DFT results

With TPSS, we obtain for TiCo₂Ni₃Al₄ [P4mm] a formation enthalpy of -0.58 eV atom⁻¹.
With HSE06 hybrid DFT, we obtain for In substituting for Pb in CsKCdPb [Ama2] (1 in 8) a total spin moment ms of the cell of 1 Bohr magnetons and a highest spin magnetic moment among all atomic sites of 0.150 Bohr magnetons.
With r2SCAN meta-GGA, we obtain for the (112̄0) facet of LaYCu₂O₄ [P3̄m1] (3.7 Å thick) a CBM depth below vacuum of 1.73 eV.
Calculations on a slab model of the (100) surface of Mn₂ZrGe₂ (ca. 8 Å thick, in the ordered crystal's own setting, outermost Mn sites occupied by Ti) with r2SCAN meta-GGA (remark: doubtful) yield a work function of 4.31 eV.
With HSE06 hybrid DFT, we obtain for a neutral missing arsenic atom (VAs) in Cs₂Sr₂AsBi [P4mm] (cell size N_atoms = 24) an avg. 1NN radial relaxation around the defect (+ outward, − inward) of 0.020 angstrom and a displacement d_max of the most displaced host atom of 0.269 angstrom.
Calculations on the (100) facet of Cs₂AgAuCl₂Br₄ [I4/mmm] (11.3 Å thick) with r2SCAN meta-GGA yield a specific surface energy of 0.16 J/m2.
Calculations on a neutral O vacancy (6-fold site) in KH3O2 [P21/c] (24-atom cell) with HSE06 hybrid DFT yield an avg. 1NN radial relaxation around the defect (+ outward, − inward) of -0.825 angstrom and a displacement d_max of the most displaced host atom of 1.332 angstrom.
Calculations on BaSr₃SnS₅ [Cm] with DFT-LDA yield a theoretical band gap Eg of 1.51 eV.
Calculations on the (010) facet of V₅Ru₆Si [Cmmm] (19.0 Å thick) with HSE06 hybrid DFT yield a theoretical band gap Eg of 0.00 eV.
Calculations on CdTe [I4/m] with bond-order (force field) yield an average volume per atom of 42.5 Å^3/atom. When CdTe (F-43m) is measured, the volume is 34.01 Å³/atom (diffraction).
With r²SCAN+D3(BJ), we obtain for the (110) facet of bismuth tetroxide (BiO₂) [C2/c] (5.9 Å thick) a specific surface energy of 1.23 J/m2.
With DFT (PBEsol), we obtain for the (101) surface of Sr2Cu [I4/mcm] (5.1 Å film) a specific surface energy of 0.42 J/m2.
With HSE06 hybrid DFT, we obtain for the (110) surface of Ag2CdSiSe2Te2 [Fmm2] (12.1 Å film) (remark: doubtful: the cells may differ in a second way, such as a distortion that only some of them made, so their differences needn't come from the stated change) a theoretical band gap Eg of 1.65 eV.
With DFT-LDA, we obtain for Nb₆Si₃S₃TeSe₂ [P31m] (remark: doubtful: it includes the strain energy of another functional's geometry) an alloy formation enthalpy from the P3m1 parent compounds Nb₂SiSTe and Nb₂SiSSe of 0.274 meV per atom.
With HSE06 hybrid DFT, we obtain for the (001) facet of Zr₃Ga₃Al [C2/m] (12.6 Å thick) a DOS within ~0.2 eV of EF of 0.419 states/eV per atom.
With DFT-LDA, we obtain for the (100) facet of TaCo₅ [Cmmm] (3.6 Å thick) a DOS within ~0.2 eV of EF of 1.828 states/eV per atom and a highest spin magnetic moment among all atomic sites of 1.574 Bohr magnetons.
With rVV10, we obtain for a platinum substitutional on zirconium (PtZr) in CdI2-type zirconium ditelluride (1-in-9 replacement) an energy of substitution of 2.46 eV.
Calculations on NbSe₅ [Cmcm] with HSE06+D3(BJ) (remark: doubtful: it includes the strain energy of another functional's geometry) yield a formation enthalpy of -0.43 eV atom⁻¹.
Calculations on Sn₄AsSeS₂ [P2/m] with DFT (PBEsol) yield a DOS within ~0.4 eV of EF of 0.379 states/eV per atom.
Calculations on a neutral niobium antisite on the gallium site (NbGa) in Nb₆PdGa [Pm3̄] (32 atoms per supercell, pure elements as reference) with HSE06 hybrid DFT (remark: doubtful: it includes the strain energy of another functional's geometry) yield a formation energy of 0.28 eV.
Calculations on Sc₃Zr [P6₃/mmc] with HSE06 hybrid DFT yield a DOS within ~0.2 eV of EF of 1.307 states/eV per atom.
With r2SCAN meta-GGA, we obtain for Ca₂Mg₃Ir [P6₃/mmc] a theoretical band gap Eg of 0.00 eV.
With rVV10, we obtain for Fe₅Ge₃ [Im3̄m] a DOS within ~0.4 eV of EF of 0.812 states/eV per atom, a spin polarisation near the Fermi level of 30.11 %, a Voigt–Reuss–Hill shear modulus of 73.70 GPa, an E_Hill of 196.4 GPa, an elastic stiffness c11 of 257.1 GPa and an elastic stiffness c12 of 164.3 GPa.
Calculations on a neutral missing oxygen atom (VO) (2-fold site) in Sb₃O₄Cl [P2/c] (32 atoms per supercell, pure elements as reference) with SevenNet-l3i5 (machine-learned potential) yield a formation energy of 3.50 eV.
Calculations on a neutral missing magnesium atom (VMg) in Mg₂Au₄CuSn [R3̄m] (cell size N_atoms = 32) with r²SCAN+SOC yield a DOS within ~0.4 eV of EF of 0.291 states/eV per atom.
Calculations on the (110) facet of Y₂TeSe [P4mm] (14.5 Å thick) with LDA+SOC yield a work function of 3.16 eV.
Calculations on a slab model of the (101̄0) surface of Ti₂ZnN (about 13 Å thick, with hafnium in place of the outermost titanium) with HSE06 hybrid DFT yield a DOS within ~0.2 eV of EF of 0.378 states/eV per atom.
Calculations on a neutral missing aluminum atom (VAl) (site 2 of 2) in TiRu₅Al₄ [P4/mmm] (40 atoms per supercell, pure elements as reference) with HSE06 hybrid DFT (remark: doubtful: it includes the strain energy of another functional's geometry) yield a formation energy of 5.59 eV.
With r2SCAN meta-GGA, we obtain for a phosphorus substitutional on oxygen (PO) (site 3 of 3) in InMoO₄F [C2/m] (1-in-16 replacement) a theoretical largest energy gap near the Fermi level of 1.429 eV and a theoretical ε(lowest unoccupied) − ε(highest occupied) of 1.429 eV.
Calculations on an oxygen substitutional on nitrogen (ON) (site 2 of 2) in Mo₄N₃ [Imm2] (O doping level: 16.7%) with DFT-LDA yield a DOS within ~0.4 eV of EF of 0.442 states/eV per atom.
Calculations on the (101) surface of ZrW4Mo5 [P4/mmm] (6.2 Å film) with r2SCAN meta-GGA (remark: doubtful) yield a DOS within ~0.2 eV of EF of 0.820 states/eV per atom.
Calculations on a cobalt substitutional on copper (CoCu) (12-fold site) in Cu₇Al₆ [R3̄m] (1-in-28 replacement) with DFT (PBEsol) (remark: doubtful) yield an energy of substitution of -0.44 eV.